Computed values

As measured, unstrained W (Im-3m) has a band gap of 0 eV (a metal, no gap). We ran HSE06 hybrid DFT on W (Im-3m) (-0.5% uniaxial strain along [110]) and found that its calculated E_gap is 0.00 eV.
When B2PAs (No. 160) (-1.2% biaxial strain in the (10-10) plane) is calculated with evGW@r²SCAN, the calculated E_gap is 1.70 eV.